When Al<sub>2</sub>GeO<sub>6</sub>Sn (R3) ((0001) biaxial strain, ε = +1.2%) is calculated with PBEsol, the mean electron mass is 0.70 m_e. We ran PBE+D3(BJ) on PbZnO2 (P4/nmm) (+3% biaxial strain in the (001) plane) and found that its lowest optical phonon at the zone centre (negative if imaginary) is 27.83 cm⁻¹. When Ga7Te10 (R32) (at 6 GPa) is calculated with r2SCAN, the volume is 28 Å³/atom. In experiments on Ga7Te10 (R32) at ambient pressure, the volume is 31.10 Å³/atom (diffraction). When TmHg (Pm-3m) is calculated with PBE, the volume is 26 Å³/atom. As measured, TmHg (Pm-3m) has a volume of 23.96 Å³/atom (diffraction). We ran LDA on MoNbS<sub>8</sub>W<sub>2</sub> (Pmm2) ((010) biaxial strain, ε = +1%) and found that its volume is 17 Å³/atom. When Ca<sub>3</sub>Sn<sub>2</sub>Y<sub>3</sub> (Pmmm) is calculated with PET-OMat-S (machine-learned potential), the volume is 30 Å³/atom. When Ca<sub>2</sub>O<sub>4</sub>Ru (Cmce) is calculated with r2SCAN, the volume is 12 Å³/atom. Experimentally, Ca2O4Ru (Pbca) has a volume of 12.69 Å³/atom (diffraction). We ran SCAN on HfO<sub>6</sub>Sr<sub>2</sub>Ti (Pmm2) ((001) biaxial strain, ε = +3%) and found that its hole mass (harmonic mean over directions) is 1.467 m_e.